{"compound": "C₂H₂BClF₃N", "space_group": "P1̄, triclinic", "system": "under 1 GPa", "experiment": "C2H2BClF3N (P-1) at ambient pressure: volume = 12.98 Å³/atom (173 K, diffraction)", "method": "HSE06+D3(BJ)", "volume per atom [Å^3/atom]": 11.9}
{"compound": "rock salt indium monotelluride", "system": "uniaxially strained by +2.4% along [111]", "method": "LDA", "DOS within ~0.2 eV of E_F [states/eV per atom]": 0.449, "mean Fermi velocity ⟨v_F⟩ [10⁵ m/s]": 10.30, "strain energy per atom [meV/atom]": 2.150, "uniaxial stress (tension positive) [GPa]": 1.081}
{"compound": "AlTlAgLiS₄", "space_group": "I4̄, tetragonal", "method": "HSEsol", "calculated VBM–CBM gap [eV]": 2.18}
{"compound": "cesium magnesium zinc arsenide (CsMg₂Zn₂As₃)", "space_group": "Pmmm, orthorhombic", "method": "WC", "remark": "doubtful: it includes the strain energy of another functional's geometry", "formation energy from the elements [eV/atom]": -0.50}
{"compound": "barium zinc molybdenum oxide (Ba₂ZnMoO₆)", "space_group": "Fm3̄m, cubic", "method": "PBEsol", "remark": "doubtful: two programs disagree under PBEsol", "hole effective mass (harmonic mean over directions) [m_e]": 0.835}
{"compound": "WRu5Si4", "space_group": "P4/mmm", "method": "r²SCAN", "remark": "doubtful", "DOS within ~0.2 eV of E_F [states/eV per atom]": 0.216}
{"compound": "intermetallic Pd₄Zn₅", "space_group": "I4/mmm, tetragonal", "method": "r²SCAN", "volume per atom [Å^3/atom]": 14.3}
{"compound": "intermetallic Ni₂AuIn₂", "space_group": "P3m1, trigonal", "system": "under 16 GPa", "method": "HSE06", "calculated VBM–CBM gap [eV]": 0.00}
{"compound": "Li2FeAlO4", "space_group": "Pmn21", "method": "HSE06", "net magnetic moment μ [μB/atom]": 0.62}
{"compound": "hafnium gallium oxide (Hf₄GaO₈)", "space_group": "F4̄3m, cubic", "system": "-1% isotropic strain within the (001) plane", "method": "HSE03", "calculated VBM–CBM gap [eV]": 0.00}
{"compound": "Ti₄WNbSi₂C₈", "space_group": "Pm, monoclinic", "method": "HSEsol", "calculated VBM–CBM gap [eV]": 0.00}
{"compound": "TiCr2Ga5", "space_group": "I4/mmm", "method": "PET-OMat-S (machine-learned potential)", "remark": "not the ground state", "lowest Γ-point phonon frequency excluding acoustic modes (imaginary reported as negative) [cm⁻¹]": 100.6}